Sr4Te2Br3Cl (#8) by r2SCAN+rVV10 (remark: doubtful) => m_h* (harmonic average over directions) 0.781 m_0
barium hafnium nitride (BaHfN2) (#129) by r2SCANh => calculated minimum direct energy gap 2.345 eV; vs measured: smallest direct gap = 2.18 eV (298 K, diffuse reflectance)
ZrIr2Zn intermetallic (#123) by DFT-LDA (remark: doubtful) => Fermi velocity averaged over the Fermi surface 5.757 10⁵ m/s
Al2B4As3Sb3 (P3m1) by r²SCAN => volume per atom 19.0 A^3/atom